Calculated properties

Task: estimate the SCAN0 result for a Ta_Ca center (site 2 of 3) in breyite (CaSiO3) [P-1, triclinic] (1/6 substitution).
Answer: computed largest spacing between adjacent energy levels near the Fermi level 4.355 eV, computed energy of the lowest unoccupied state relative to the highest occupied state 2.374 eV, total spin moment per cell 3 Bohr magnetons and maximum spin magnetic moment on a single atom 1.860 Bohr magnetons

As measured, AgCd2GaSe4 (Pmn21) has a band gap of 1.7 eV (293 K, optical absorption edge).
Task: estimate the HSE06 hybrid DFT result for AgCd2GaSe4 (silver cadmium gallium selenide) [I-42m, tetragonal].
Answer: computed largest spacing between adjacent energy levels near the Fermi level 1.503 eV and computed energy of the lowest unoccupied state relative to the highest occupied state 1.503 eV

Task: estimate the HISS result for an As_Te center in Rb2KTeH [P4/mmm, tetragonal] (1/8 substitution) (remark: doubtful).
Answer: computed largest spacing between adjacent energy levels near the Fermi level 1.565 eV

Q: What does r2SCAN meta-GGA give for SiWO5 [C2/c, monoclinic]?
A: The computed largest spacing between adjacent energy levels near the Fermi level is 2.894 eV and the computed energy of the lowest unoccupied state relative to the highest occupied state is 2.894 eV.